First-principles data

| compound | symmetry | case | theory | result | experiment |
|---|---|---|---|---|---|
| La2Sc2Si2O | I4/mmm | - | PBEsol | ρ 5.02 g cm⁻³; energy above the lowest-energy combination of other phases -65 meV per atom; DOS at E_F 0.76 per eV per atom | - |
| Ag3Cs3As2 | R-3m | - | r2SCAN+rVV10 | theoretical electronic band gap 1.63 eV | - |
| pyrochlore lutetium dititanate | - | - | HSE06 | theoretical smallest valence-to-conduction band separation at the same k-point 4.36 eV; theoretical SOC-corrected band gap 4.32 eV | - |
| Re2Fe2Ca3O12 | P1 | (01-1) face | r2SCAN | E_surf 0.91 J/m^2 | - |
| VMgO3 | Cmcm | - | PBEsol, on the structure from r2SCAN+U, of the electrons alone, at long wavelengths | PBEsol refractive index 1.936; Δn (PBEsol) 0.348 | - |
| PdGeS | Pca21 | - | r2SCAN | ρ 6.77 g cm⁻³; energy above the lowest-energy combination of other phases -29 meV per atom; cohesive energy 4.14 eV atom⁻¹ | - |
| γ-tellurium(IV) oxide | P212121 | - | HSE06 | theoretical smallest valence-to-conduction band separation at the same k-point 4.58 eV; ρ 5.37 g cm⁻³; energy above the lowest-energy combination of other phases 11 meV per atom | TeO2 (P41212): density = 5.9 g/cm³; TeO2 (alpha-TeO2 (paratellurite), P41212): smallest direct gap = 3.79 eV (powder, diffuse reflectance spectroscopy) |
| Bi3In5 | I4/mcm | (114) face | r2SCAN+rVV10 | E_surf 0.50 J/m^2 | - |
| La2O2Se | P-3m1 | temperature: 300 | r2SCAN | LTC in the direction of easiest heat flow at room temperature from the phonon Boltzmann equation at the r2SCAN level 10.62 W/(m K); isotopically pure average lattice thermal conductivity at room temperature (r2SCAN, BTE) 10.08 W/(m K); four-phonon contribution to the total scattering rate of heat-carrying phonons at room temperature (BTE, r2SCAN) 4.9 %; phonon mean free path at which the normalized cumulative κ_L reaches 0.5 (BTE with r2SCAN, T = 300 K) 41.7 nm; κ_L along a at room temperature (BTE, r2SCAN) 10.62 W/(m K); κ_lat,b (300 K, BTE, r2SCAN) 10.62 W/(m K) | - |
| Ga2Ir | Fddd | - | r2SCAN+rVV10 | heat of formation -0.35 eV atom⁻¹ | - |
| TiSnSb | Fddd | - | r2SCAN | bulk modulus 91 GPa | - |
| Cd2SrO3 | Immm | - | r2SCAN | rigidity modulus 40 GPa; E 108 GPa | - |
| Zr7N8 | P-1 | - | r2SCAN | difference in reflectivity between polarization directions at a wavelength of 633 nm 10 points; imaginary part of the interband dielectric function averaged over 800–2500 nm 20.3; mean absorption cross section per unit volume of a small sphere in water at wavelengths from 700 to 1350 nm 6.9 μm² per μm³; mean absorption cross section per unit volume of a small sphere in water at wavelengths from 400 to 700 nm 32.9 μm² per μm³ | - |
| ordered Zr0.25Ti0.75GeO3 | I4mm | - | HSE06 | magnetic moment per atom 0.00 μB/atom | - |
| SbAs3Te6 | Cm | - | r2SCAN+D4 | bulk modulus 23 GPa | - |
| ordered Mg0.25Cd0.25Zn0.5Se | I-4 | - | ensemble Monte Carlo (on r2SCAN's valleys corrected by HSE06) | drop in electron drift velocity from its peak to its value at twice the peak field 32 %; peak electron drift velocity 1.83 10⁷ cm/s; field required for 90% of maximum electron velocity 30 kV/cm; MC-simulated electron mobility μ_n along the applied field 630 cm2/V·s; electron peak-velocity field 39 kV/cm; average energy per electron in an electric field of 100 kV/cm 1.163 eV | - |
| SiAs4S7 | P-3m1 | - | HSE06+D3 | heat of formation -0.05 eV atom⁻¹ | - |
| VTi2O4 | C2/m | temperature: 300 | HSE06 | four-phonon scattering rate normalized to the total rate for heat-carrying phonons at room temperature (BTE at the HSE06 level) 3.3 %; HSE06 BTE mean free path Λ_50 at 50% thermal conductivity accumulation at room temperature 40.7 nm | - |
| LaBO3 | Pnma | - | r2SCAN | magnetic moment per atom 0.00 μB/atom | - |
| β-Pd3Mg | - | - | r2SCAN | hyperbolic window width ΔE 0.00 eV; metric chroma (C*) 1.5; L* 81; CIE a* 0.00; b* component in CIE L*a*b* color space -1; lowest plasma energy E_p over electric-field directions 6.10 eV | - |
| Nb3B2 | P4/mbm | (301) face | r2SCAN | E_surf 3.22 J/m^2 | - |
| HoCsTe2 | P63/mmc | - | r2SCAN+rVV10 | rigidity modulus 19 GPa; E 47 GPa | - |
| Ir2Sr2Ge | Immm | - | r2SCAN | rigidity modulus 37 GPa; E 98 GPa | - |
| Ti2Si2O7 | C2/m | - | hybrid HSE06, quasi-harmonic to first order | mean linear thermal expansion coefficient from 300 to 1000 K calculated with HSE06 4.4 ×10⁻⁶ K⁻¹; average linear thermal expansion coefficient at room temperature (HSE06) 3.2 ×10⁻⁶ K⁻¹; thermodynamic Grüneisen parameter at room temperature calculated with the HSE06 hybrid functional 0.62; HSE06-calculated thermal pressure slope α_V·K_T at room temperature 1.53 MPa/K | - |